Simulation summary

Q: What does r²SCAN give for cubic Be1 F6 Si1 (space group Fm-3m, #225)?
A: The volume per atom is 10.1 Å³/atom.

Task: estimate the r²SCAN result for Ag7GeO4 (space group F-43m).
Answer: volume per atom 18.3 Å³/atom

Q: What does r²SCAN give for TlAgHgTeSe (space group Pnma)?
A: The volume per atom is 29.5 Å³/atom.

Q: What does r²SCAN give for monoclinic Lu2 Pa1 S4 (space group P2/m, #10) (no spin)?
A: The volume per atom is 22.6 Å³/atom.

Task: estimate the r²SCAN result for Li10Ni2Pt3Sb5 (space group C2).
Answer: volume per atom 15.1 Å³/atom

Q: What does r²SCAN give for tetragonal O6 Sr2 V1 W1 (space group I4/m, #87)?
A: The volume per atom is 12.3 Å³/atom.

Task: estimate the r²SCAN result for UCuSn (space group P63mc).
Answer: volume per atom 22.6 Å³/atom

Q: What does r2SCAN+D4 give for Cd3AsSe4Br (space group P63mc)?
A: The volume per atom is 27.6 Å³/atom.

Q: What does r2SCAN+rVV10 give for rhombohedral Ag1 Cl6 Fe1 Rb2 (space group R-3m, #166)?
A: The volume per atom is 26.2 Å³/atom.

Task: estimate the PBE result for hexagonal Ir1 Te1 Th2 (space group P6_3/mmc, #194).
Answer: volume per atom 29.6 Å³/atom

Task: estimate the r²SCAN result for cubic Cs4 Cu1 O4 (space group P-43m, #215).
Answer: volume per atom 25.9 Å³/atom

Q: What does r²SCAN give for AgCoCrS3 (space group P3m1)?
A: The volume per atom is 18.2 Å³/atom.

Task: estimate the r²SCAN result for orthorhombic H6 Na1 Rh1 (space group Amm2, #38).
Answer: volume per atom 9.5 Å³/atom

Task: estimate the r2SCAN+U result for rhombohedral Cl6 Tc1 V1 (space group R-3, #148).
Answer: volume per atom 22.0 Å³/atom

Measurements on Pd2MnSn (Fm-3m) find a volume of 16.25 Å³/atom (diffraction).
Q: What does PBE give for L21 Pd2MnSn?
A: The volume per atom is 16.6 Å³/atom.

Q: What does PBE give for monoclinic Mg1 O5 P1 V1 (space group C2/c, #15)?
A: The volume per atom is 11.3 Å³/atom.

As measured, Cl2 Fe2 O5 Sr3 (I4/mmm) has a volume of 15.31 Å³/atom (diffraction).
Task: estimate the PBE result for tetragonal Cl2 Fe2 O5 Sr3 (space group I4/mmm, #139).
Answer: volume per atom 16.2 Å³/atom

Q: What does r2SCAN+U give for tetragonal F5 Fe1 (space group I4/m, #87)?
A: The volume per atom is 13.0 Å³/atom.

Q: What does r2SCAN+U give for monoclinic Ca2 Fe1 O4 (space group P2_1/c, #14)?
A: The volume per atom is 12.0 Å³/atom.

Q: What does r2SCAN+rVV10 give for cubic Cl6 K2 Li1 Rh1 (space group Fm-3m, #225)?
A: The volume per atom is 22.8 Å³/atom.

Task: estimate the r2SCAN+U result for tetragonal Co1 F6 Mn2 (space group P4_2/mnm, #136).
Answer: volume per atom 12.7 Å³/atom

Experiment gives F6 Fe1 Sn1 (R-3) a volume of 14.09 Å³/atom (diffraction).
Q: What does r2SCAN+U give for triclinic F6 Fe1 Sn1 (space group P-1, #2)?
A: The volume per atom is 13.7 Å³/atom.

Task: estimate the r²SCAN result for tetragonal Mn2 Pt2 Rh1 (space group I4/mmm, #139).
Answer: volume per atom 14.4 Å³/atom

Q: What does r2SCAN+U give for monoclinic B1 F5 Mn1 (space group C2/c, #15)?
A: The volume per atom is 14.0 Å³/atom.

Task: estimate the r2SCAN+rVV10 result for rhombohedral Bi1 Na1 P2 S6 (space group R3, #146).
Answer: volume per atom 23.5 Å³/atom

Task: estimate the r2SCAN+rVV10 result for monoclinic Cl1 I1 Zr1 (space group C2/m, #12).
Answer: volume per atom 27.0 Å³/atom

Q: What does r2SCAN+U+rVV10 give for monoclinic Ge1 Li3 O5 V1 (space group C2/m, #12)?
A: The volume per atom is 8.6 Å³/atom.

Task: estimate the PBE result for cubic As6 Hf4 Ru7 (space group Im-3m, #229).
Answer: volume per atom 15.9 Å³/atom

Task: estimate the r²SCAN result for orthorhombic silver(I) tricyanomethanide (AgC4N3) (space group Ima2, #46).
Answer: volume per atom 15.6 Å³/atom

Q: What does r²SCAN give for tetragonal Li1 Mn1 Sb1 (space group P4/nmm, #129)?
A: The volume per atom is 22.6 Å³/atom.

Task: estimate the PBEsol result for monoclinic B1 K1 Se3 (space group Cc, #9).
Answer: volume per atom 25.1 Å³/atom

Task: estimate the r²SCAN result for Ti2ReO6 (space group P42/mnm).
Answer: volume per atom 10.6 Å³/atom